Calculated properties

compound	space group	system	functional	remark	result	experiment
LiZr4N4Cl4	R-3m	-0.75% biaxial strain in the (0001) plane	DFT-LDA	doubtful	electronic DOS in a window of about ±0.4 eV centered on the Fermi energy 0.161 states/eV per atom	-
W₂TeSe₃	-	atomically thin sheet	DFT (PBE)	-	orientationally averaged effective hole mass (harmonic average) 0.462 m₀	-
tetragonal CsSnClIBr	P4/mmm	-	r2SCAN meta-GGA	-	orientationally averaged effective hole mass (harmonic average) 0.048 m₀	-
monoclinic Cd₃ZnTe₂Se₂	Pm	-	DFT (PBEsol)	-	electron effective mass 0.06 m₀	-
cubic barium titanate	Pm-3m	(001) plane strained biaxially by -1%	PET-OMat-S (machine-learned potential)	-	lowest q = 0 optical phonon frequency ν_opt (minus sign if imaginary) -268.0 cm⁻¹	-
face-centered cubic palladium	-	-	DFT-LDA	-	average volume per atom 14.2 A^3/atom	volume 14.71 Å³/atom (diffraction)
CuAu-I AlInAs₂	-	uniaxial strain ε = +0.8% along [110]	DFT (PBEsol)	-	average lateral strain -0.278 %	-
monoclinic InSc₃O₆	Pm	at a pressure of 4 GPa	DFT (PBE)	-	average volume per atom 12.5 A^3/atom	-